Simulation summary

PBEsol gives the (010) surface of In<sub>2</sub>La<sub>2</sub>Pd (space group C2/m, No. 12) (6.0 Å thick film) a surface energy of 1.00 J/m2.
r2SCAN predicts that Al<sub>5</sub>Co<sub>2</sub>IrNi<sub>2</sub> (space group P4mm, No. 99) has a lattice constant a of 2.901 Å and a lattice constant c of 14.26 Å.
As measured, bulk IrSb2 (P21/c) has a band gap of 0.98 eV (polycrystal, from high-temperature transport measurements). HSE06 predicts that the (010) surface of IrSb2 (space group P21/c) (6.6 Å film) has a theoretical band gap of 0.49 eV.
PBEsol predicts that a neutral Zr interstitial in HfZr2Cu (space group P4/mmm) (32-atom cell, from the pure elements) has a defect formation energy of 3.50 eV.